Compound & Space group & System & Method & Remark & Result & experimental value \\
\hline
Au$_{3}$Cu & Pmmn & - & LAK & - & calculated band gap E$_{g}$ 0.00 eV & Au3Cu (ordered L1_2, Pm-3m): band gap 0 eV (metallic, no gap) \\
Bi$_{2}$S$_{3}$ & P31c & +0.8% biaxial strain in the (0001) plane & HSE & - & conduction-band effective mass 0.26 mₑ & Bi2S3 (Pnma): electron mass 0.76 m_e (polycrystal, 3.4e+19 carriers per cm³, 295 K) \\
USn & P4/mmm & - & GGA-PBEsol & - & net magnetization 1.10 μB per atom & - \\
YNi$_{2}$Zn & Pmma & +2.4% shear strain between [100] and [001] & PET-OMat-S (machine-learned potential) & - & energy difference ΔE with respect to the unstrained lattice 0.510 meV atom⁻¹; shear stress σ$_{s}$ 0.431 GPa & - \\
NaLi3ZrSe2S2 & Cmm2 & - & GGA-PBEsol & doubtful & conduction-band effective mass 1.04 mₑ & - \\
SrCaSnPbTe$_{4}$ & P2/m & - & PET-MAD-S 1.6 (machine-learned potential) & - & average volume per atom 34.5 Å^3/atom & - \\
Hf$_{2}$CoPd$_{9}$ & P4/mmm & - & PET-OMat-S (machine-learned potential) & - & lowest zone-center optical phonon frequency (negative if imaginary) 68.91 cm^-1 & - \\
Au$_{2}$CuIn & I-4m2 & - & PET-OMAD-S (machine-learned potential) & without LO-TO splitting & top zone-centre optical mode 153 cm^-1 & - \\